{"formula": "SiC", "sg": "P3m1", "case": "+3% uniaxial strain along [11-20]", "xc": "non-SCC DFTB (tight binding)", "mean atomic volume [Å3/atom]": 11, "lab value": "unstrained SiC (R3m): volume = 10.33 Å³/atom (diffraction)"}
{"formula": "Ti4ZnInO2", "sg": "P-6m2", "xc": "HSE06", "remark": "without LO-TO splitting", "ω_max(Γ) [1/cm]": 474}
{"formula": "Cd2PbSTe2", "sg": "P3m1", "xc": "r²SCAN", "mean atomic volume [Å3/atom]": 35}
{"formula": "LiIO3", "sg": "P63", "case": "+1.6% biaxial strain in the (0001) plane, other dimensions held", "xc": "SCAN+rVV10", "remark": "doubtful: the cell isn't fully relaxed", "E_strain [meV/atom]": 3.392, "avg. in-plane stress (+ = tension) [GPa]": 2.108}
{"formula": "ZnCdS2", "sg": "P-4m2", "xc": "mBEEF", "calculated band-gap energy [eV]": 2.2}
{"formula": "Ba2MgIn3", "sg": "Cm", "case": "+1.5% (001) biaxial strain", "xc": "PBEsol", "frequency of the lowest Γ-point optical mode (negative values denote imaginary frequencies) [1/cm]": 57.57}
{"formula": "ScSb3Se4Te2", "sg": "Pm", "xc": "r²SCAN+rVV10", "mean atomic volume [Å3/atom]": 28}
{"formula": "CdBe2S2Se", "sg": "Imm2", "xc": "r²SCAN", "mean atomic volume [Å3/atom]": 18}